DFT results

Compound, Space group, Case, lab value, Method, V/N [A^3/atom]
orthorhombic Li2SnSe3 (lithium tin selenide), Imm2, -, "Li2SnSe3 (Cc): volume 25.08 Å³/atom (173 K, diffraction)", SG4, 25.1
rhombohedral Si5Ge3Sn2, R3m, at 4 GPa, -, rVV10, 23.5
rhombohedral Al5AsSb4, R3m, biaxially strained by -1.6% in the (0001) plane, -, PET-MAD-S 1.6 (machine-learned potential), 27.5
orthorhombic TiMoGe2Si2, Amm2, +2% [001] uniaxial strain, -, DFT-HSE06, 14.5